DFT results

Task: estimate the PBEsol result for RuPd2NiGe2 (space group P-4m2, tetragonal) (ε_[001] = +1.5%, uniaxial).
Answer: density of states N(E) averaged over approximately E_F ± 0.2 eV 0.789 states/eV per atom, strain energy per atom 1.603 meV atom⁻¹ and uniaxial tensile stress (negative in compression) 2.418 GPa

Task: estimate the evGW0@r2SCAN result for K3RbGe2As4 (space group Cm, monoclinic).
Answer: calculated electronic band gap 2.04 eV

Q: What does HSE06 give for MgHg2Pb2S5 (space group Imm2, orthorhombic)?
A: The density ρ is 5.781 g cm⁻³, the mean nearest-neighbour (NN) spacing is 2.622 Å, the lattice parameter a is 4.271 Å, the b-axis length is 4.278 Å, the length of lattice vector c is 31.45 Å and the average Pb-site bond length (4 nearest neighbors) is 2.834 Å.

Q: What does HSE06 give for Ga3BP4 (space group R3m) (-1% uniaxial strain along [0001])?
A: The calculated minimum direct band gap is 1.543 eV.

Task: estimate the PET-OMat-S (machine-learned potential) result for SrYAu2Zn2 (space group P-3m1, trigonal).
Answer: Voigt–Reuss–Hill shear modulus 17.29 GPa, VRH Young's modulus 47.11 GPa, elastic constant C11 98.48 GPa, elastic constant C12 64.51 GPa, elastic constant C13 40.36 GPa and elastic constant C33 59.07 GPa

Q: What does HSE06 give for In2B2AsP3 (space group P3m1, trigonal)?
A: The softest optical mode frequency at q = 0 (negative if unstable) is -29.98 cm⁻¹.

Task: estimate the r2SCAN result for Ba2TlTaO6 (space group Fm-3m, cubic).
Answer: atomic volume 15.0 A^3/atom

Task: estimate the PBEsol result for AlSc3Ru2 (space group P4/mmm, tetragonal).
Answer: atomic volume 17.0 A^3/atom

Task: estimate the optB86b-vdW result for Cu2CdSiSTeSe2 (space group Cm, monoclinic) (remark: doubtful: it includes the strain energy of another functional's geometry).
Answer: mixing energy relative to Cu2CdSiSTe3 and Cu2CdSiSSe3 in the Cm structure 4.747 meV atom⁻¹

Q: What does r2SCAN give for Zn6GeO8 (space group Fm-3m, cubic)?
A: The atomic volume is 10.2 A^3/atom.

When unstrained HfSiO4 (I41/amd) is measured, the volume is 10.73 Å³/atom (diffraction).
Q: What does r2SCAN0 give for zircon-type hafnium(IV) silicate ((110) plane strained biaxially by +2%)?
A: The atomic volume is 10.8 A^3/atom.

Task: estimate the PBEsol result for KCd2InSe4 (space group I-42m, tetragonal) ((001) plane strained biaxially by +1%) (remark: doubtful: it relaxed to a cell whose proportions differ from the given one's by over 8%; without LO-TO splitting).
Answer: highest phonon wavenumber at q = 0 (without LO–TO splitting) 213 cm⁻¹

Task: estimate the r2SCAN+rVV10 result for Cd2Mn3SSe4 (space group R3m, rhombohedral) (remark: not the ground state).
Answer: direction-averaged hole mass m_h (harmonic mean) 0.285 m_e and largest atomic spin magnetic moment 4.533 μB

Task: estimate the PBEsol result for RhPt5 (space group Cmmm, orthorhombic) ((010) plane strained biaxially by +1.5%).
Answer: softest optical mode frequency at q = 0 (negative if unstable) 110.2 cm⁻¹

Q: What does PBEsol give for MgRuGa (space group Pmmm, orthorhombic) ((100) plane strained biaxially by +0.8%)?
A: The atomic volume is 18.1 A^3/atom.

Task: estimate the PBEsol result for In2CoSn (space group P63/mmc, hexagonal) (remark: doubtful: the cell is unstable against strain in DFT).
Answer: elastic constant C11 38.80 GPa, elastic constant C12 152.6 GPa, elastic constant C13 59.56 GPa, elastic constant C33 86.31 GPa and elastic constant C44 12.84 GPa

Task: estimate the PBEsol result for NaAlPH (space group P63mc, hexagonal).
Answer: atomic volume 17.2 A^3/atom

Q: What does SevenNet-l3i5 (machine-learned potential) give for AgSc4AlSe8 (space group P-42m, tetragonal)?
A: The softest optical mode frequency at q = 0 (negative if unstable) is 26.11 cm⁻¹.

Q: What does PBEsol give for SrSnSe2 (space group R-3m, rhombohedral)?
A: The electron band mass is 0.20 m_e.

Task: estimate the LDA result for VTe2 (space group R3m).
Answer: softest optical mode frequency at q = 0 (negative if unstable) 96.05 cm⁻¹

Q: What does rVV10 give for Ag2TeI6 (space group P-31m, trigonal) (remark: doubtful)?
A: The direction-averaged hole mass m_h (harmonic mean) is 0.727 m_e.

Q: What does HSE06 give for Mg2Zn3 (space group R-3m)?
A: The softest optical mode frequency at q = 0 (negative if unstable) is 54.10 cm⁻¹.

Q: What does rVV10 give for germanium(IV) selenide (space group P63mc, hexagonal) ((0001) plane strained biaxially by -4.5%)?
A: The atomic volume is 22.8 A^3/atom.

Task: estimate the rVV10+SOC result for TaCo2Al2 (space group Fmmm, orthorhombic).
Answer: magnetization M 0.53 μ_B/atom